Calculated properties

SevenNet-0 (machine-learned potential) predicts that Cu3 Pt4 Sn1 (I4/mmm, no. 139) has a mean atomic volume of 14.9 A^3/atom.
rVV10 gives Nb1 S5 V1 (P2$_{1}$/m, no. 11) a mean atomic volume of 19.0 A^3/atom.
EAM (force field) gives Au1 Pd2 Pt1 (C2/m, no. 12) a mean atomic volume of 15.3 A^3/atom.
GGA-PBEsol predicts that Ag2CdO4 (I41/a) has a mean atomic volume of 12.3 A^3/atom.
B3PW91 predicts that InO (indium monoxide) (I4/mmm, no. 139) has a mean atomic volume of 18.3 A^3/atom.
PET-OMat-S (machine-learned potential) gives Ge2 Ni2 Pd1 Pt1 Si2 (I4mm, no. 107) a mean atomic volume of 14.0 A^3/atom.
MEAM (force field) predicts that Co3 Fe3 Mn1 (Fmm2, no. 42) has a mean atomic volume of 11.5 A^3/atom.
PET-OMAD-S+D3(BJ) (machine-learned potential) predicts that Ag1 Cd1 Li1 S4 Si1 (I$\bar{4}$, no. 82) has a mean atomic volume of 20.0 A^3/atom.
GGA-PBEsol predicts that Co2 Cu1 Ni2 (P$\bar{3}$m1, no. 164) has a mean atomic volume of 10.5 A^3/atom.
r²SCAN gives Al4 As8 Ga3 In1 (C2, no. 5) a mean atomic volume of 23.5 A^3/atom.
BLYP predicts that Au2 Nb2 V1 (I4/mmm, no. 139) has a mean atomic volume of 17.9 A^3/atom.
Stillinger-Weber (force field) gives Cd2Hg3S2Te3 (R3m) a mean atomic volume of 29.9 A^3/atom.
MACE-MPA-0 (machine-learned potential) gives HfTaGe (Pnma) a mean atomic volume of 18.0 A^3/atom.
PET-OMAD-S (machine-learned potential) gives Si4 Ti6 Zr1 (R$\bar{3}$m, no. 166) a mean atomic volume of 15.5 A^3/atom.
GGA-PBEsol predicts that Ti5In6 (Immm) has a mean atomic volume of 19.4 A^3/atom.
r²SCAN gives Hg2 Se2 Te3 Zn3 (Cm, no. 8) a mean atomic volume of 28.8 A^3/atom.
GGA-PBEsol predicts that Br6 Cs2 Dy1 Li1 (P4/mmm, no. 123) has a mean atomic volume of 33.0 A^3/atom.
r²SCAN gives Ba1 Cu1 Sc1 Te3 (P2$_{1}$/m, no. 11) a mean atomic volume of 30.9 A^3/atom.
r²SCAN predicts that Ru3Pt3Ag4Cu4 (P-1) has a mean atomic volume of 14.5 A^3/atom.
r²SCAN+SOC predicts that RuN2 (Pnnm) has a mean atomic volume of 9.0 A^3/atom.
GGA-PBEsol predicts that FeB-type lanthanum monosilicide has a mean atomic volume of 24.8 A^3/atom. In experiments on LaSi (Pnma), the volume is 25.16 Å³/atom (diffraction).
r²SCAN gives La3RhO7 (Cmcm) a mean atomic volume of 14.4 A^3/atom.
DFT-LDA gives Ga1 K1 Te2 (I$\bar{4}$2d, no. 122) a mean atomic volume of 33.6 A^3/atom.
r²SCAN gives Ge1 La1 Se1 Y1 (R3m, no. 160) a mean atomic volume of 27.6 A^3/atom.
MACE-MPA-0 (machine-learned potential) gives ZrF$_{4}$ (zirconium tetrafluoride) (P2$_{1}$/c, no. 14) a mean atomic volume of 12.7 A^3/atom. Experimentally, ZrF4 (P42/m) has a volume of 12.04 Å³/atom (293 K, diffraction).
MACE-MPA-0 (machine-learned potential) predicts that Mn2Fe4Ni (R-3m) has a mean atomic volume of 10.8 A^3/atom.
GGA-PBEsol gives Al1 Co4 Mn2 Sn1 (C2/m, no. 12) a mean atomic volume of 12.0 A^3/atom.
SevenNet-l3i5 (machine-learned potential) gives O7 Pb1 Sr1 Ta2 (C2, no. 5) a mean atomic volume of 18.5 A^3/atom.
r²SCAN+D3(BJ) predicts that Hg2 Te3 Zn1 (I$\bar{4}$m2, no. 119) has a mean atomic volume of 32.4 A^3/atom.
HSE gives chalcopyrite silver indium telluride a mean atomic volume of 34.2 A^3/atom. In the lab, it shows a volume of 33.02 Å³/atom (diffraction).
GGA-PBEsol predicts that LiMnF4 (P21/c) has a mean atomic volume of 11.0 A^3/atom.
r²SCAN gives Al1 Ca1 Ga2 (Pnma, no. 62) a mean atomic volume of 21.1 A^3/atom.